Ta2WAl in P4/mmm
functional: LAK
calculated band gap: 0.0 eV

WScMg₂S₆ in R3
functional: HISS
remark: doubtful: the run may have ended in a false, metastable or unconverged electronic or spin state
calculated band gap: 0.0 eV

CrTaC in P3m1, (112̄0) plane strained biaxially by +1.5%
functional: DFT-HSE06
calculated band gap: 0.0 eV

α-ThSi2-type lanthanum digermanide in I4₁/amd, +0.5% strain applied along the [001] axis
functional: DFT (LDA)
calculated band gap: 0.0 eV
lab value: unstrained LaGe2 (ThSi2 type (tI12), I41/amd): band gap 0 eV (a metal, no gap)

V₂Ta₄C₃ in P3m1
functional: HSE12s+SOC
calculated band gap: 0.0 eV

YTeH in P6₃/mmc
functional: DD-RSH-CAM
calculated band gap: 2.3 eV

Al₃GaInN₅ in R3m
functional: HISS
calculated band gap: 3.0 eV

HfBa₂S₂Te₂ in I4/mmm
functional: revM06
calculated band gap: 2.2 eV

RbTlO2 in R3m
functional: DD-RSH-CAM
calculated band gap: 2.9 eV

Mo₁₀TiTa in P1̄
functional: r2SCAN+SOC
calculated band gap: 0.0 eV

Sr2Bi2O7 in Imma, -2.4% uniaxial strain along [001], other dimensions held
functional: optB88-vdW
calculated band gap: 0.2 eV

AuC₂N₃ in Cmcm, (001) plane strained biaxially by -2.4%
functional: r2SCAN+rVV10
calculated band gap: 2.1 eV

CuAsO₄ in I4̄
functional: r2SCANh
calculated band gap: 1.8 eV

Zn₃MgCd₂Se₆ in P1, using the Cd₂MgZn₃S₆ cell parameters
functional: DFT (LDA)
calculated band gap: 1.6 eV

InSc₃B₄ in Pmmm
functional: DFT-HSE06
calculated band gap: 0.0 eV

SnPb₃S₂Se₂ in Cmmm, at p = 2 GPa
functional: r2SCAN+SOC
remark: doubtful: so small a gap may close between the k-points
calculated band gap: 0.0 eV

AlIrS in Pmn2₁, using the IrGaS cell parameters
functional: AM05
calculated band gap: 0.5 eV

NaAlSnTeSe3 in P1, at 2 GPa
functional: PBEsol+D3(BJ)
calculated band gap: 1.7 eV

CsLiPdH2 in I4mm
functional: HISS
calculated band gap: 0.6 eV

SnMgPSb in I2₁2₁2₁
functional: DFT-HSE06
calculated band gap: 1.1 eV

AgCaSCl in R3m
functional: DFT-HSE06
calculated band gap: 2.8 eV

Al₃Pd₄La in R3̄m
functional: optB88-vdW
calculated band gap: 0.0 eV

CaS in P63/mmc, +1% uniaxial strain along [11-20]
functional: DFT-r2SCAN
calculated band gap: 3.0 eV
lab value: unstrained CaS (Fm-3m): band gap 4.4 eV (indirect)

TiZrC in Pmmn
functional: DFT (LDA)
calculated band gap: 0.0 eV

zinc-blende MgSe in F-43m
functional: DFT-PBEsol
calculated band gap: 2.5 eV
lab value: band gap 4.05 eV (zinc blende, 300 K)

HfPS in P4/nmm
functional: HISS
calculated band gap: 0.0 eV

aluminum monoselenide (AlSe) in R3m
functional: r2SCAN+D3(BJ)
calculated band gap: 1.5 eV

Zn₂Pt₂Ba in I4/mmm, at p = 1 GPa
functional: DFT-HSE06
calculated band gap: 0.0 eV

Cu₂SrSiSe₂Te₂ in C2, using the BaCu₂SiSe₂Te₂ cell parameters
functional: DFT-r2SCAN
calculated band gap: 1.2 eV

V₃NbCN₃ in P3m1, using the NbW₃CN₃ cell parameters
functional: DFT-HSE06
calculated band gap: 0.0 eV

CdIn4Sb4S in R3m
functional: DFT-HSE06
calculated band gap: 0.3 eV

zinc-blende boron phosphide in F4̄3m
functional: evGW0@PBEsol
calculated band gap: 2.0 eV
lab value: band gap 2.1 eV